With hybrid DFT (HSE06), we obtain for KLuO2 in R-3m a theoretical energy gap of 5.38 eV.

With HSE12s, we obtain for the (010) surface of La2ZnTiO6 in P21/c (8.4 Å film) a theoretical energy gap of 4.88 eV. Experimentally, bulk La2ZnTiO6 (P21/c) has a band gap of 3.9 eV (powder, diffuse reflectance).